Relaxed structures from a DFT study of AlN (P63mc) with Te on 1.39% of the N sites (6.7×10²⁰ cm⁻³); periodic array of neutral dopants, at the undoped r2SCAN lattice

They can include metastable forms, forms that only their symmetry keeps from distorting, and reference structures, such as a clean host or a free molecule. Many lattices were held, and may come from another functional.

A doped cell (72 Al, 71 N and 1 Te atoms, net moment 1 μB), relaxed in r2SCAN on the undoped crystal's lattice:
144
Lattice="9.3212 -5.3816 0 0 -10.7632 0 0 0 -14.9372" pbc="T T T"
Al 4.67 -11.674 -14.93
Al 6.232 -8.979 -14.924
Al 4.652 -6.292 -14.93
Al 3.089 -3.598 -14.924
N 7.669 -11.598 -13.083
Te 0 -8.865 -13.111
N 1.652 -6.216 -13.083
N 0 -3.482 -13.081
N 4.66 -11.682 -13.021
N 3.228 -8.994 -13.03
N 6.257 -8.988 -13.027
N 4.661 -6.3 -13.021
N 7.706 -6.331 -13.03
N 3.064 -3.606 -13.027
N 6.093 -3.612 -13.03
N 1.616 -0.949 -13.03
Al 6.217 -12.572 -12.439
Al 4.757 -9.894 -12.436
Al 7.841 -9.84 -12.41
Al 3.105 -7.191 -12.439
Al 6.182 -7.239 -12.434
Al 1.48 -4.458 -12.41
Al 4.564 -4.513 -12.436
Al 3.139 -1.858 -12.434
Al 0 -1.748 -12.438
Al 1.913 -10.057 -12.278
Al 7.408 -4.675 -12.278
Al 0 -6.572 -12.224
N 3.118 -12.558 -10.527
N 6.224 -12.56 -10.523
N 4.666 -9.867 -10.528
N 7.742 -9.838 -10.483
N 3.098 -7.179 -10.523
N 6.204 -7.177 -10.527
N 1.579 -4.457 -10.483
N 4.655 -4.485 -10.528
N 0 -1.782 -10.524
N 1.61 -9.902 -10.444
N 0 -7.138 -10.403
N 7.711 -4.52 -10.444
Al 0 -8.975 -9.958
Al 4.667 -11.658 -9.944
Al 7.751 -11.633 -9.888
Al 3.136 -8.957 -9.892
Al 6.202 -8.961 -9.922
Al 1.57 -6.251 -9.888
Al 4.654 -6.276 -9.944
Al 7.759 -6.314 -9.892
Al 0 -3.591 -9.938
Al 3.119 -3.579 -9.922
Al 6.185 -3.576 -9.892
Al 1.562 -0.932 -9.892
N 4.659 -11.656 -8.047
N 7.754 -11.653 -8.001
N 0 -8.981 -8.042
N 3.115 -8.964 -8.009
N 6.203 -8.962 -8.03
N 1.567 -6.271 -8.001
N 4.662 -6.274 -8.047
N 7.765 -6.29 -8.008
N 0 -3.585 -8.039
N 3.118 -3.581 -8.03
N 6.206 -3.583 -8.009
N 1.556 -0.909 -8.008
Al 7.764 -9.852 -7.453
Al 0 -7.181 -7.463
Al 1.557 -4.47 -7.453
Al 3.12 -12.559 -7.444
Al 6.202 -12.55 -7.441
Al 1.551 -9.867 -7.448
Al 4.666 -9.871 -7.444
Al 3.119 -7.168 -7.441
Al 6.202 -7.177 -7.444
Al 4.655 -4.489 -7.444
Al 7.77 -4.485 -7.448
Al 0 -1.805 -7.44
N 3.117 -12.56 -5.559
N 6.202 -12.554 -5.56
N 4.668 -9.874 -5.559
N 7.767 -9.854 -5.564
N 3.12 -7.173 -5.56
N 6.204 -7.178 -5.559
N 1.554 -4.472 -5.564
N 4.653 -4.493 -5.559
N 0 -1.8 -5.559
N 7.769 -15.246 -5.539
N 1.552 -9.865 -5.539
N 0 -7.181 -5.546
Al 4.658 -11.659 -4.961
Al 7.753 -11.649 -5.004
Al 0 -8.97 -4.957
Al 3.125 -8.964 -4.993
Al 6.213 -8.969 -4.969
Al 1.568 -6.267 -5.004
Al 4.663 -6.277 -4.961
Al 7.763 -6.296 -4.993
Al 0 -3.589 -4.969
Al 3.108 -3.587 -4.969
Al 6.196 -3.582 -4.993
Al 1.558 -0.914 -4.993
N 4.655 -11.659 -3.071
N 7.739 -11.641 -3.121
N 3.141 -8.962 -3.111
N 6.213 -8.969 -3.08
N 1.582 -6.259 -3.121
N 4.666 -6.278 -3.071
N 7.759 -6.31 -3.112
N 0 -3.587 -3.08
N 3.108 -3.588 -3.08
N 6.181 -3.58 -3.111
N 1.562 -0.929 -3.112
N 0 -8.973 -2.998
Al 1.633 -9.911 -2.579
Al 0 -7.085 -2.592
Al 7.689 -4.53 -2.579
Al 6.209 -12.559 -2.498
Al 4.675 -9.87 -2.482
Al 7.765 -9.857 -2.494
Al 3.112 -7.177 -2.498
Al 6.208 -7.187 -2.482
Al 1.557 -4.476 -2.494
Al 4.646 -4.488 -2.482
Al 0 -1.791 -2.5
Al 3.113 -1.805 -2.482
N 1.621 -9.9 -0.709
N 0 -7.095 -0.73
N 7.7 -4.518 -0.709
N 6.216 -12.575 -0.604
N 4.68 -9.88 -0.586
N 7.775 -9.854 -0.609
Al 0 -8.964 -0.639
N 3.106 -7.193 -0.604
N 6.207 -7.186 -0.587
N 1.547 -4.472 -0.609
N 4.641 -4.498 -0.586
N 0 -1.758 -0.606
N 3.114 -1.804 -0.587
Al 1.567 -11.655 -0.008
Al 7.765 -11.652 -0.022
Al 3.124 -8.985 -0.008
Al 1.556 -6.27 -0.022
Al 7.754 -6.273 -0.008
Al 0 -3.559 -0.017
Al 6.198 -3.603 -0.008

A doped cell (72 Al, 71 N and 1 Te atoms, net moment 0.9 μB), relaxed in r2SCAN on the undoped crystal's lattice:
144
Lattice="9.3212 -5.3816 0 0 -10.7632 0 0 0 -14.9372" pbc="T T T"
Al 6.214 -8.969 -14.928
Al 3.107 -3.588 -14.928
Te 0 -8.969 -13.099
N 4.691 -11.678 -13.038
N 7.715 -11.573 -13.048
N 3.209 -8.968 -13.048
N 6.214 -8.969 -13.03
N 7.718 -6.368 -13.048
N 4.63 -6.296 -13.038
N 1.606 -6.191 -13.048
N 0 -3.553 -13.038
N 3.107 -3.588 -13.03
N 6.112 -3.586 -13.048
N 1.603 -0.986 -13.048
Al 6.231 -12.567 -12.44
Al 4.714 -9.895 -12.429
Al 7.766 -9.806 -12.429
Al 3.09 -7.185 -12.44
Al 6.163 -7.208 -12.429
Al 4.607 -4.513 -12.429
Al 1.556 -4.424 -12.429
Al 0 -1.774 -12.44
Al 3.159 -1.826 -12.429
Al 1.97 -10.107 -12.256
Al 0 -6.694 -12.256
Al 7.351 -4.725 -12.256
N 6.223 -12.562 -10.525
N 4.675 -9.867 -10.517
N 7.761 -9.854 -10.517
N 3.099 -7.18 -10.525
N 6.207 -7.188 -10.517
N 1.561 -4.472 -10.517
N 4.646 -4.485 -10.517
N 0 -1.784 -10.525
N 3.115 -1.806 -10.517
N 1.604 -9.895 -10.427
N 0 -7.118 -10.427
N 7.718 -4.514 -10.427
Al 0 -8.969 -9.954
Al 4.662 -11.661 -9.943
Al 7.744 -11.637 -9.889
Al 3.139 -8.961 -9.889
Al 6.214 -8.969 -9.921
Al 1.577 -6.255 -9.889
Al 4.659 -6.279 -9.943
Al 7.759 -6.311 -9.889
Al 0 -3.586 -9.943
Al 3.107 -3.588 -9.921
Al 6.182 -3.579 -9.889
Al 1.562 -0.929 -9.889
N 4.659 -11.659 -8.045
N 7.757 -11.653 -8.005
N 0 -8.969 -8.038
N 3.119 -8.963 -8.005
N 6.214 -8.969 -8.029
N 1.564 -6.272 -8.005
N 4.662 -6.278 -8.045
N 7.767 -6.291 -8.005
N 0 -3.59 -8.045
N 3.107 -3.588 -8.029
N 6.203 -3.582 -8.005
N 1.554 -0.91 -8.005
Al 7.77 -15.247 -7.452
Al 1.551 -9.865 -7.452
Al 0 -7.178 -7.452
Al 6.202 -12.55 -7.44
Al 4.67 -9.872 -7.445
Al 7.768 -9.855 -7.445
Al 3.119 -7.169 -7.44
Al 6.204 -7.181 -7.445
Al 1.553 -4.473 -7.445
Al 4.651 -4.491 -7.445
Al 0 -1.808 -7.44
Al 3.117 -1.799 -7.445
N 3.118 -12.561 -5.559
N 6.205 -12.552 -5.559
N 4.669 -9.873 -5.559
N 7.769 -9.855 -5.559
N 3.116 -7.17 -5.559
N 6.204 -7.179 -5.559
N 1.552 -4.474 -5.559
N 4.652 -4.492 -5.559
N 0 -1.804 -5.559
N 7.77 -15.246 -5.541
N 1.551 -9.865 -5.541
N 0 -7.178 -5.541
Al 4.658 -11.659 -4.963
Al 7.754 -11.648 -4.996
Al 0 -8.969 -4.957
Al 3.124 -8.964 -4.996
Al 6.214 -8.969 -4.968
Al 1.567 -6.266 -4.996
Al 4.663 -6.277 -4.963
Al 7.764 -6.296 -4.996
Al 0 -3.59 -4.963
Al 3.107 -3.588 -4.968
Al 6.197 -3.582 -4.996
Al 1.557 -0.914 -4.996
N 4.657 -11.658 -3.074
N 7.743 -11.638 -3.113
N 3.138 -8.959 -3.113
N 6.214 -8.969 -3.079
N 1.578 -6.257 -3.113
N 4.664 -6.277 -3.074
N 7.761 -6.311 -3.113
N 0 -3.592 -3.074
N 3.107 -3.588 -3.079
N 6.183 -3.578 -3.113
N 1.56 -0.929 -3.113
N 0 -8.969 -3
Al 1.63 -9.911 -2.581
Al 0 -7.087 -2.581
Al 7.691 -4.529 -2.581
Al 6.213 -12.556 -2.501
Al 4.672 -9.868 -2.486
Al 7.763 -9.855 -2.486
Al 3.109 -7.175 -2.501
Al 6.207 -7.185 -2.486
Al 1.558 -4.474 -2.486
Al 4.649 -4.486 -2.486
Al 0 -1.796 -2.501
Al 3.114 -1.803 -2.486
N 1.62 -9.904 -0.713
N 0 -7.099 -0.713
N 7.702 -4.523 -0.713
N 3.121 -12.564 -0.594
N 6.229 -12.566 -0.607
N 4.673 -9.875 -0.594
N 7.769 -9.851 -0.594
Al 0 -8.969 -0.628
N 3.092 -7.184 -0.607
N 6.2 -7.182 -0.594
N 1.552 -4.469 -0.594
N 4.648 -4.493 -0.594
N 0 -1.776 -0.607
Al 1.566 -11.663 -0.014
Al 4.677 -11.67 -0.002
Al 7.771 -11.648 -0.014
Al 3.116 -8.978 -0.014
Al 1.55 -6.267 -0.014
Al 4.644 -6.288 -0.002
Al 7.756 -6.282 -0.014
Al 0 -3.568 -0.002
Al 6.205 -3.597 -0.014
